DFT results

formula  symmetry  system  functional  result  experiment
Cu₂MnVCl₆  R3̄  -  DFT (PBE)  formation energy -0.82 eV atom⁻¹  -
Ba₂LaTaO₆  Fm3̄m  -  r2SCAN meta-GGA  computed direct gap Eg^dir 4.06 eV  -
MnSe (manganese selenide)  Cmcm  -  DFT (PBE)  mass per unit volume 4.77 g cm⁻³; energy relative to competing phases 37 meV per atom; cohesive energy (E_coh) 3.67 eV atom⁻¹; D(EF) 0.25 per eV per atom  MnSe (Fm-3m): cohesive energy = 680 kJ/mol, or 3.52 eV per atom (heats of formation); MnSe (α, NaCl type, Fm-3m): density = 5.456 g/cm³ (X-ray lattice constant)
LiCaAlF₆ (LiCAF)  P4₂nm  -  HSE06 hybrid DFT  computed direct gap Eg^dir 9.58 eV; mass per unit volume 2.89 g cm⁻³; energy relative to competing phases 53 meV per atom  LiCaAlF6 (P-31c): optical gap = 11.07 eV (VUV absorption edge at 112 nm); LiCaAlF6 (trigonal, P-31c): density = 2.99 g/cm³ (300 K)
SrMnIrO₆  P3̄1c  transition: Néel  r2SCAN linear response  linear-response Curie–Weiss temperature ΘCW -632 K; linear-response magnon bandwidth W 100 meV; spin-wave velocity vsw from linear-response theory 30.7 km s⁻¹  -
UFeNi  Imma  -  r2SCAN meta-GGA  formation energy -0.07 eV atom⁻¹  -
Cs₂Cd₆Te₇  P3̄  -  HSE06 hybrid DFT  computed VBM–CBM gap 2.07 eV  -
Na₂AgBr₃  P3̄m1  -  r2SCAN meta-GGA  electronic part of the relative permittivity at the r²SCAN level 3.38  -